Computed values

| Compound | Symmetry | Case | measured | Method | Calculated band gap [eV] |
|---|---|---|---|---|---|
| Ag2 Al3 Co1 | P4/mmm | on the lattice of Ir2CoAl3 | - | DFT (LDA) | 0.00 |
| Ag1 Ga1 Sn2 | P4/mmm | - | - | HSEsol | 0.00 |
| ordered Mg0.875Cd0.125O | Cmmm | on the lattice of Mg7ZnO8 | - | DD-r2SCANH | 6.21 |
| Al1 Ir1 Ru1 Ta1 | Pmmm | on the lattice of TaRuIrCo | - | WC | 0.00 |
| Co1 Nb1 Ru1 Si2 | I-4m2 | on the lattice of NbCoNiSi2 | - | WC | 0.00 |
| Cs2WO2S2 | C2/c | -1.5% biaxial strain in the (001) plane | - | DD-RSH-CAM+SOC | 4.99 |
| B3 aluminum antimonide | - | +0.75% shear strain between [110] and [001] | unstrained AlSb (F-43m): band gap = 1.63 eV (300 K) | optB88-vdW | 1.23 |
| HfTiGe2O8 | Pmmm | - | - | DFT-PBEsol | 1.26 |
| Cu1 Nb1 Ni6 | Cmmm | - | - | HSE12 | 0.00 |
| ordered Cd0.5Zn0.5S0.5Se0.5 | P3m1 | -2.4% biaxial strain in the (0001) plane, other dimensions held | Cd0.5Zn0.5S0.5Se0.5 (wurtzite, P63mc): band gap = 2.45 eV (film, 300 K, optical transmission) | DFT-r2SCAN | 1.73 |
| In7 Sn2 | P-31m | -0.8% biaxial strain in the (11-20) plane | - | DFT-HSE06 | 0.00 |
| Al2 Ga1 N4 Y1 | Pm | - | - | r2SCAN0 | 4.41 |
| Ba2 O6 Sn1 Zr1 | Fm-3m | - | BaZr0.5Sn0.5O3 (alloy, Pm-3m): band gap = 4.2 eV (UV-vis diffuse reflectance at room temperature) | DD-RSH-CAM | 7.04 |
| Na2 O6 Sn1 Te1 | R-3 | - | - | DFT-HSE06 | 2.85 |
| ordered Ga0.75Al0.25P0.75As0.25 | Pmm2 | - | - | DD-RSH-CAM | 2.14 |
| thortveitite (scandium disilicate) | - | -0.5% uniaxial strain along [001] | - | DFT-HSE06 | 6.39 |
| titania | Fd-3m | - | TiO2 (phase not stated): band gap = 2.9 eV | DFT-HSE06 | 3.31 |
| ordered NbZr0.5Ti0.5N2 | P3m1 | - | - | HSEsol | 0.00 |
| ordered In0.25Ga0.75N | R3m | - | In0.25Ga0.75N (alloy, wurtzite, P63mc): band gap = 2.71 eV (film, spectroscopic ellipsometry) | GW (G0W0 from r2SCAN) | 1.65 |
| As1 B1 Ga1 Sb1 | P3m1 | - | - | HISS | 0.00 |
| ordered HfSn0.5Ge0.5O4 | C222 | - | - | evGW0@PBEsol | 5.10 |
| PdGeS2Se | C2/m | - | - | DFT-r2SCAN | 1.27 |
| ordered InSn0.5Ge0.5Se2 | P2/m | - | - | DFT-HSE06 | 0.00 |
| TeS2 | C2 | at 2 GPa | - | r2SCANh | 1.62 |
| Cu1 In1 Mg1 Ti1 | P4mm | - | - | DFT-HSE06 | 0.00 |
| Ga1 Ir1 Mg1 Ti1 | F-43m | - | - | DFT-HSE06 | 1.67 |
| BSi2P | I-42d | +1.2% uniaxial strain along [100] | - | DFT-HSE06 | 0.97 |
| MgRu2B2 | P4/mbm | - | - | DFT-r2SCAN | 0.00 |
| calcium tin oxide | Imma | - | CaSnO3 (perovskite, Pnma): optical gap = 4.44 eV | DFT-HSE06 | 4.01 |
| Ba1 In2 N2 Pb1 | Imma | - | - | DFT-HSE06 | 0.00 |
| Co3 Ga4 Mn1 | P4/mmm | +1% uniaxial strain along [001] | - | HISS | 0.00 |
| antiperovskite La3InO | Pm-3m | at 0.5 GPa | La3InO (perovskite, Pm-3m) at ambient pressure: band gap = 0 eV (a metal, no gap) | r2SCAN+SOC | 0.00 |